DFT results

We ran PBE on tetragonal aluminum niobate (AlNbO$_4$) (P$\bar{4}$m2) (at 8 gigapascals) and found that its volume is 9.6 Å³ per atom. When palmierite-type Ba$_3$Nb$_2$O$_8$ (uniaxial strain ε = +3% along [1$\bar{1}$00]) is calculated with r²SCAN, the volume is 17.7 Å³ per atom. As measured, unstrained Ba3Nb2O8 (R-3m) has a volume of 17.29 Å³/atom (diffraction). We ran PBEsol on tetragonal LaMn$_4$Al$_8$ (I4/mmm) (biaxial ε$_∥$ = -2.25%, (001) plane) and found that its volume is 14.9 Å³ per atom. When Mn2SeTe (P4/mmm) is calculated with PBE (remark: not the ground state), the volume is 21.9 Å³ per atom. We ran PBE+D3(BJ) on monoclinic ZrTiSe$_4$ (P2/m) and found that its volume is 22.3 Å³ per atom. Experiment gives it a volume of 23.13 Å³/atom (diffraction). When orthorhombic YScBN$_3$ (Imm2) is calculated with PBEsol, the volume is 11.6 Å³ per atom. When tetragonal Sr$_2$RuNbO$_6$ (I4/m) (biaxial ε$_∥$ = +0.75%, (001) plane) is calculated with MACE-MPA-0 (machine-learned potential), the volume is 13.2 Å³ per atom. We ran PBE on tetragonal Bi$_2$RuFeO$_6$ (P4/mmm) (at 8 gigapascals) and found that its volume is 11.7 Å³ per atom. We ran PBE on monoclinic Ca$_2$TiPtO$_6$ (C2/m) and found that its volume is 11.6 Å³ per atom. When orthorhombic Pb$_3$GeSn$_2$ (Imm2) is calculated with r²SCAN, the volume is 36.3 Å³ per atom. When tetragonal InCuO (P4$_3$22) is calculated with PBEsol, the volume is 17.8 Å³ per atom. We ran LDA on CrMoO6 (P4/mmm) and found that its volume is 12.4 Å³ per atom.